Compound	Symmetry	Case	lab value	Theory	Remark	Result
Hg<sub>2</sub>Pb<sub>5</sub>S<sub>4</sub>Se<sub>3</sub>	#160	-	-	PET-OMat-S (machine-learned potential)	-	formation energy per atom -0.38 eV atom⁻¹
rhombohedral Ge4SSeTe2	No. 160	-	-	r²SCAN+rVV10+SOC	doubtful: the gap is so narrow that the bands may be inverted	harmonic average of the effective mass of holes over crystal directions 0.232 mₑ
V<sub>4</sub>Fe<sub>5</sub>CoAl<sub>2</sub>	#139	-	-	AM05	-	electronic density of states near the Fermi level (within about 0.4 eV) 0.919 states/eV per atom; spin polarisation of the electronic states near the Fermi level 23.54 %; largest local magnetic moment (spin contribution) 1.257 μB
VNIF<sub>3</sub>	#2	-	-	rVV10	-	B<sub>0</sub> 20 GPa
LiRh<sub>2</sub>Si	#225	-	-	rev-vdW-DF2	-	mean atomic volume 12.1 Å3/atom
RhSn<sub>2</sub>	#140	(110)-plane biaxial strain: +1%	unstrained RhSn2 (I4/mcm): volume = 19.25 Å³/atom (diffraction)	HSE06	-	mean atomic volume 19.7 Å3/atom
NiIr<sub>2</sub>	#164	same cell size and shape as RuIr<sub>2</sub>	-	r2SCAN	-	net magnetic moment μ 0.27 μB/atom
Ti<sub>3</sub>Fe<sub>6</sub>In<sub>2</sub>Ga	#71	-	-	PBEsol	-	mean Ga–neighbor distance (8 nearest neighbors) 2.493 Å
ZrPt2Ga	P63/mmc	-	-	PET-MAD-S 1.6 (machine-learned potential)	-	elastic constant C<sub>44</sub> 60.62 GPa; Poisson's ratio (Voigt–Reuss–Hill average) 0.329; longitudinal sound speed in the polycrystalline material 4.447 km s⁻¹; aggregate shear-wave velocity V<sub>S</sub> 2.245 km s⁻¹; Θ<sub>D</sub> (elastic) 289.9 K
HfIrGa	#216	same cell size and shape as HfIrSn	-	HSE06	-	electronic density of states near the Fermi level (within about 0.2 eV) 1.316 states/eV per atom; average electron speed at the Fermi level 2.942 10⁵ m/s
Mg<sub>4</sub>CuTl	#97	-	-	HSE06	without LO-TO splitting	highest Γ-point phonon frequency 232 cm-1
wurtzite CdTe	P63mc	-	CdTe (P63mc): band gap = 1.47 eV (film, UV-Vis absorption)	B1WC	-	theoretical band gap E<sub>g</sub> 1.52 eV